Computed values

Formula; Symmetry; Functional; Result
Pb₃Nb₄O₁₃; R3m; a Pourbaix diagram (r2SCAN, with tabulated energies of ions and oxides); "largest share of its atoms other than O and H that dissolve or leave as gas from pH 5 to 9 and from 0.6 to 1 V 14 %; volume of the solids with oxygen that it turns into where it is least stable from pH 5 to 9 and from 0.6 to 1 V, over its own 0.8; largest driving force to decompose in water from pH 5 to 9 and from 0.6 to 1 V 0.02 eV per atom; log10 of its highest solubility in mol/kg from pH 5 to 9 and from 0.6 to 1 V -1.3"
PbTiMoO6; P3; a Pourbaix diagram (r2SCAN, with tabulated energies of ions and oxides); "largest share of its atoms other than O and H that dissolve or leave as gas from pH 5 to 9 and from 0.6 to 1 V 11 %; volume of the solids with oxygen that it turns into where it is least stable from pH 5 to 9 and from 0.6 to 1 V, over its own 0.8; largest driving force to decompose in water from pH 5 to 9 and from 0.6 to 1 V 0.06 eV per atom"